Nb₂Ge₃C₅ (R3m, no. 160) by PBEsol => density 5.986 g/cm³, mean distance to the nearest neighbour 2.007 Å, lattice constant a 3.263 Å, lattice constant c 41.85 Å, mean distance from the Ge site to its 4 nearest neighbours 2.000 Å
LiHgMnF6 (C2/c) by PBE+U => largest spin moment on one atom 3.840 μB
WTeO₆ (P4mm, no. 99) by PBEsol (remark: doubtful) => shortest distance from W to another atom 1.767 Å
WGe (P6̄m2, no. 187) by rSCAN => energy of formation 0.24 eV/atom
Ti₃SrBa₂O₉ (Cmmm, no. 65) by PBE (remark: doubtful) => hole mass (harmonic mean over directions) 1.136 m_e
ZnHgCd₂S₄ (P3m1, no. 156), -1.6% biaxial strain in the (0001) plane by r2SCAN => hole mass (harmonic mean over directions) 0.356 m_e, energy relative to the unstrained cell 4.011 meV/atom, mean in-plane stress, positive in tension -1.565 GPa
ZnS₂O₅ (Pbcn, no. 60) by RPBE => computed band gap 3.46 eV
RbCl (Fm-3m), on the lattice of RbBr by GW (G0W0 from PBE) => computed band gap 7.52 eV; vs lab value: unstrained RbCl (NaCl type, Fm-3m): band gap = 8.2 eV
TaNbRu2 (Pmmm) by MACE-MPA-0 (machine-learned potential) => shear modulus (Hill average) 61.23 GPa, Young's modulus (Hill average) 167.7 GPa, Poisson's ratio (Hill average) 0.370, longitudinal speed of sound in a polycrystal 4.900 km/s, transverse speed of sound in a polycrystal 2.229 km/s, elastic Debye temperature 296.7 K
AlGaIn₂O₆ (P6̄m2, no. 187) by PBE+D3 => volume 11.6 Å³/atom
Al₂Ga₃P₂Sb₃ (Imm2, no. 44) by PBEsol => energy of formation -0.21 eV/atom
Pt₃CoSi₄ (Pm, no. 6) by PBEsol (remark: doubtful: it includes the strain energy of another functional's geometry) => energy of formation -0.71 eV/atom
Cd₅S₄Te (I4̄m2, no. 119) by vdW-DF-cx => computed smallest direct gap 0.653 eV; vs lab value: CdS0.8Te0.2 (alloy, wurtzite, P63mc): optical gap = 2.0 eV (film, direct allowed transition, optical transmission)
Nb₂SrBaO₆ (Fm3̄m, no. 225), on the lattice of BaSrTi2O6 by PBE => density of states within about 0.2 eV of the Fermi level 0.234 states/eV per atom
WNbS₂Se₂, ultrathin sheet by r2SCAN+rVV10 => density of states within about 0.2 eV of the Fermi level 0.468 states/eV per atom
RbKAs2F12 (P-1) by PET-MAD-S 1.6 (machine-learned potential) => shear modulus (Hill average) 11.25 GPa, Young's modulus (Hill average) 28.46 GPa, Poisson's ratio (Hill average) 0.265, longitudinal speed of sound in a polycrystal 3.114 km/s, transverse speed of sound in a polycrystal 1.761 km/s, elastic Debye temperature 239.8 K
potassium iodide (KI) (P6₃/mmc, no. 194), at 3 GPa by PBE => volume 38.7 Å³/atom; vs lab value: KI (Fm-3m) at ambient pressure: volume = 43.78 Å³/atom (diffraction)
double perovskite CaBa₂TeO₆, at 12 GPa by PBE (remark: doubtful) => hole mass (harmonic mean over directions) 1.467 m_e
1T-palladium ditelluride, +2% uniaxial strain along [1-100] by PBE => volume 25.4 Å³/atom; vs lab value: unstrained PdTe2 (P-3m1): volume = 23.90 Å³/atom (113 K, diffraction)
CdHgSTe (P3m1, no. 156), -0.75% uniaxial strain along [11-20] by Stillinger-Weber (force field) => lowest optical phonon at the zone centre (negative if imaginary) 59.90 cm⁻¹
YScIn2Al2N6 (P3m1), +0.5% uniaxial strain along [0001] by PBEsol => hole mass (harmonic mean over directions) 0.708 m_e, energy relative to the unstrained cell 0.293 meV/atom, uniaxial stress, positive in tension 1.860 GPa
NbTi3C4 (R-3m) by MACE-MPA-0 (machine-learned potential) (remark: without LO-TO splitting) => top optical phonon 708 cm-1
Al₄As₃Sb (Pmm2, no. 25) by PBEsol0 => computed smallest direct gap 2.259 eV
zinc germanium dinitride (ZnGeN₂) (P3m1, no. 156), +2.25% biaxial strain in the (0001) plane by PBEsol (remark: without LO-TO splitting) => top optical phonon 748 cm-1; vs lab value: unstrained ZnGeN2 (Pna21): highest zone-centre phonon = 785.9 cm⁻¹ (single crystal, polarized micro-Raman)
CSi₃ (P4̄m2, no. 115) by GFN1-xTB (tight binding) (remark: without LO-TO splitting) => top optical phonon 524 cm-1
Al₃Ti₄C₆ (P6₃/mmc, no. 194) by PBEsol => density 4.221 g/cm³, mean distance to the nearest neighbour 2.055 Å, lattice constant a 3.181 Å, lattice constant c 30.93 Å, mean distance from the Ti site to its 6 nearest neighbours 2.217 Å
Ga2PSb (P-4m2), +1% biaxial strain in the (001) plane by PBE+D3(BJ) => computed smallest direct gap 0.153 eV
AlGa₃P₃As (Amm2, no. 38), -1.2% uniaxial strain along [100] by PBE0@PBE => computed band gap 2.59 eV
GaInNAs (P3m1, no. 156), +2.4% uniaxial strain along [0001] by PBEsol => lattice constant a 3.731 Å, lattice constant c 6.336 Å, density 5.944 g/cm³, mean distance to the nearest neighbour 2.140 Å, shortest distance from N to its first shell of neighbours 1.958 Å, longest distance from N to its first shell of neighbours 1.958 Å
Ge₃Si (P3m1, no. 156), +2.25% shear strain between [0001] and [11-20] by PBEsol => energy relative to the unstrained cell 1.343 meV/atom, shear stress 0.889 GPa
CoZrP (F4̄3m, no. 216) by PET-OMat-S (machine-learned potential) => bulk modulus 170 GPa
Ni₂PtCoSi₄ (P2₁/m, no. 11), -1.6% biaxial strain in the (001) plane by PBE => lattice constant a 5.158 Å, lattice constant b 3.327 Å, lattice constant c 11.83 Å, density 7.914 g/cm³, mean distance to the nearest neighbour 2.306 Å, shortest distance from Co to its first shell of neighbours 2.292 Å